Calculated properties

| Crystal | Symmetry | System | measured | Theory | Remark | Result |
|---|---|---|---|---|---|---|
| YOH | Fddd, no. 70 | - | - | r2SCAN+rVV10 | - | volume 14 Å³/atom |
| Na2Hf3Cl8 | R3m | - | - | PBEsol | - | formation energy -1.6 eV/atom |
| WMo7N8 | P-6m2, no. 187 | -1% uniaxial strain along [1-100] | - | r²SCAN | doubtful: the average over energy may be far from the value at the Fermi level itself, and can even change the other way | density of states within about 0.4 eV of the Fermi level 0.359 states/eV per atom |
| wurtzite GaP | P63mc | +2% biaxial strain in the (0001) plane | GaP (P63mc): band gap = 2.19 eV (nanostructure, film, 10 K, photoluminescence excitation) | GLLB-SC | - | computed band gap 1.7 eV |
| CaTiO2S | P3m1, no. 156 | - | - | r²SCAN | doubtful | electron effective mass 1.92 m_e |
| MgCo6P4 | P-6m2, no. 187 | +2% uniaxial strain along [0001] | - | PET-OMAD-S (machine-learned potential) | - | energy relative to the unstrained cell 2.941 meV/atom; uniaxial stress, positive in tension 4.192 GPa |
| BiNbO4 | I-4m2 | at 5 GPa | BiNbO4 (P-1) at ambient pressure: volume = 13.55 Å³/atom (diffraction) | SevenNet-l3i5 (machine-learned potential) | - | volume 16 Å³/atom |
| Bi3InS3Se3 | R3m, no. 160 | -2% biaxial strain in the (001) plane | - | PBE0 | - | computed smallest direct gap 1.735 eV |
| NiPt | Pm-3m, no. 221 | - | - | PBEsol | - | density 16.54 g/cm³; mean distance to the nearest neighbour 2.548 Å; lattice constant a 2.943 Å; mean distance from the Pt site to its 8 nearest neighbours 2.548 Å |
| Ti4AlN3 MAX phase | - | +1.6% biaxial strain in the (0001) plane | - | CHGNet 0.3.0 (machine-learned potential) | - | energy relative to the unstrained cell 3.699 meV/atom; mean in-plane stress, positive in tension 3.295 GPa |
| BaCd2CTe | P3m1, no. 156 | - | - | PET-MAD-S 1.6 (machine-learned potential) | - | bulk modulus 51 GPa |
| AlCu | P-6m2, no. 187 | +1.6% biaxial strain in the (0001) plane | - | PBEsol+D3(BJ)-ATM | without LO-TO splitting | highest zone-center phonon 330 cm-1 |
| tetragonal SrMoO4 | - | +2% uniaxial strain along [001] | - | vdW-DF2 | - | computed band gap 3.6 eV |
| Zr2GeSiO8 | P-4m2 | +1.5% biaxial strain in the (100) plane | - | LDA | - | volume 24 Å³/atom |
| TiWCN | P3m1 | - | - | PBEsol | - | density of states within about 0.2 eV of the Fermi level 0.451 states/eV per atom; mean Fermi velocity 2.347 10⁵ m/s; spin polarisation near the Fermi level -4.71 %; largest spin moment on one atom 0.411 μB |
| In5PSb4 | R3m | -2.25% uniaxial strain along [0001] | - | PBE | - | energy relative to the unstrained cell 3.714 meV/atom; uniaxial stress, positive in tension -1.501 GPa |